BaLaNO (R3m), (11-20) surface, 11.3 Å film
functional: HISS
calculated lowest direct band-gap energy E_dir: 1.911 eV

Hf3Ti4C2N5 (R3m), N-site O (site 2 of 5), 20% O
functional: TM
remark: doubtful: the average over energy may be far from the value at the Fermi level itself, and can even change the other way
density of states N(E) averaged over approximately EF ± 0.4 eV: 0.361 states/eV per atom

In2S5 (Cc), neutral S vacancy (site 3 of 5), 28-atom cell
functional: hybrid DFT (HSE06)
remark: doubtful: this method may have relaxed the cell to another structure than the given one
calculated maximum bandgap in the neighbourhood of the Fermi energy: 1.839 eV
calculated gap between the highest occupied and lowest unoccupied levels: 1.839 eV

MnGaGe (P4/nmm), Re substituting for Ge, 1 in 8
functional: N12
remark: doubtful: it includes the strain energy of another functional's geometry
energy of substitution: 1.8 eV

Fe11Si(010) (Cmmm), 5.9 Å film
functional: hybrid DFT (HSE06)
remark: doubtful: it includes the strain energy of another functional's geometry
E_surf: 2.3 J/m²

MgCd4S2Te3 (R3m), (11-20) surface, 4.4 Å film
functional: PET-OMAD-S+D3(BJ) (machine-learned potential)
E_surf: 0.4 J/m²

Ni7Cu2 (P-62m), (10-10) surface, 5.9 Å film
functional: hybrid DFT (HSE06)
calculated bandgap: 0.0 eV

Y2PTe(11-20) (R-3m), 8.1 Å film
functional: hybrid DFT (HSE06)
density of states N(E) averaged over approximately EF ± 0.2 eV: 0.400 states/eV per atom

ZrGaSe (P4/nmm)
functional: r²SCAN+rVV10
remark: doubtful: it includes the strain energy of another functional's geometry
enthalpy of formation: -1.1 eV/atom

Ca2Pb (Pnma), neutral missing Ca atom (4-fold site), 24-atom cell, Pb-rich
functional: hybrid DFT (HSE06)
remark: doubtful: it includes the strain energy of another functional's geometry
ΔEf: 0.7 eV

Zn2SeTe (P3m1), neutral missing Zn atom (site 4 of 8), 48-atom cell
functional: DFT (r2SCAN)
mean outward relaxation of the nearest neighbours around the defect: 0.021 Å
maximum host-atom displacement Δr_max: 0.159 Å

BaSrPBr (R3m), neutral missing Sr atom, 28-atom cell
functional: MS0
total magnetization of the cell: 1.999 Bohr magnetons
largest atomic spin magnetic moment: 0.236 Bohr magnetons

Hf2NbGe (P4/mmm), neutral Ge-on-Hf antisite, 32-atom cell, from the pure elements
functional: r²SCAN-L
remark: doubtful: it includes the strain energy of another functional's geometry
ΔEf: 0.9 eV

NiCuAl (Cmcm)
functional: SevenNet-l3i5 (machine-learned potential)
remark: doubtful: it relaxed to a cell whose proportions differ from the given one's by over 8%
enthalpy of formation: -0.4 eV/atom

hcp Hf (P63/mmc), (0001) surface, 15.0 Å film
functional: rSCAN
work function: 4.5 eV
experimental value: Hf (P63/mmc): work function 3.9 eV (commercially pure, 0.2-3% Zr)

Ba5Mg4Ga(110) (P4/mmm), 8.8 Å film
functional: DFT (LDA)
work function: 2.8 eV

ScZrSi(100) (P4/nmm), 16.0 Å film
functional: WC
density of states N(E) averaged over approximately EF ± 0.2 eV: 0.930 states/eV per atom

Rb2ZrBr6(111) (Fm-3m), 18.4 Å film
functional: GW (G₀W₀@r²SCAN)
calculated bandgap: 5.5 eV

InFeIr2O7 (Imma)
functional: hybrid DFT (HSE06)
remark: not the ground state; doubtful
total magnetic moment per atom: 0.3 μB/atom

Sr2AgZn(110) (P4/mmm), 8.2 Å film
functional: DFT (r2SCAN)
remark: doubtful
density of states N(E) averaged over approximately EF ± 0.2 eV: 0.765 states/eV per atom

Mg14GaSn (P-6m2), neutral Sn-on-Mg antisite (next to 1 Ga, 10 Mg and 1 Sn), 32-atom cell, from the pure elements
functional: DFT (r2SCAN)
ΔEf: -0.2 eV

FeCoGa (I4mm)
functional: DFT (PBEsol)
density of states N(E) averaged over approximately EF ± 0.4 eV: 0.741 states/eV per atom
spin polarization ratio near the Fermi energy: -40.45 %
largest atomic spin magnetic moment: 2.254 Bohr magnetons

SrY2O4 (Cmcm)
functional: SevenNet-0 (machine-learned potential)
shear modulus (VRH average): 50.32 GPa
VRH Young's modulus: 131.1 GPa
VRH Poisson's ratio: 0.303
longitudinal sound speed in the polycrystalline material: 5.904 km s⁻¹
transverse wave speed cT in a polycrystalline solid: 3.139 km s⁻¹
Debye temperature from elastic wave velocities: 420.6 K
experimental value: SrY2O4 (Pnma): shear modulus 64 GPa (polycrystal, 99% dense, ultrasonic pulse-echo), Young's modulus 162 GPa (polycrystal, 99% dense, ultrasonic pulse-echo), longitudinal speed of sound 6.175 km/s (polycrystal, 99% dense, ultrasonic pulse-echo), transverse speed of sound 3.479 km/s (polycrystal, 99% dense, ultrasonic pulse-echo), Debye temperature 471 K (polycrystal, from elastic constants, from room-temperature sound velocities, ultrasonic pulse-echo)

W2RuNi2Si4 (P3m1)
functional: HISS
calculated bandgap: 0.0 eV

NiAs-type SnCu
functional: HISS
density of states N(E) averaged over approximately EF ± 0.4 eV: 0.260 states/eV per atom

TiNbNi (Ima2)
functional: optB88-vdW
density of states N(E) averaged over approximately EF ± 0.2 eV: 1.083 states/eV per atom

Li2AgAsSeS3 (Cm)
functional: PET-MAD-S 1.6 (machine-learned potential)
shear modulus (VRH average): 14.08 GPa
VRH Young's modulus: 37.59 GPa
highest Γ-point phonon frequency of the simulation cell: 409.9 cm^-1
formation energy referenced to the I-42m phases of Li2AgAsS4 and Li2AgAsSe4: 2.100 meV atom⁻¹
VRH Poisson's ratio: 0.335
longitudinal sound speed in the polycrystalline material: 3.985 km s⁻¹

Pd5Au4Ag2(100) (P-1), 9.5 Å film
functional: DFT (r2SCAN)
E_surf: 1.6 J/m²

Gd2S3-type Sc2O3 (Pnma), (100) surface, 8.4 Å film
functional: DFT (LDA)
electron affinity: 3.9 eV

Sc3PdNi2 (P4/mmm), (110) surface, 4.5 Å film
functional: hybrid DFT (HSE06)
remark: doubtful: it includes the strain energy of another functional's geometry
E_surf: 1.2 J/m²

MgScAu2Si2 (P-6m2), neutral Si vacancy, 24-atom cell
functional: DFT (PBEsol)
density of states N(E) averaged over approximately EF ± 0.4 eV: 0.369 states/eV per atom

Sr2PtZn(100) (P21/m), 11.5 Å film
functional: hybrid DFT (HSE06)
remark: doubtful
density of states N(E) averaged over approximately EF ± 0.2 eV: 0.379 states/eV per atom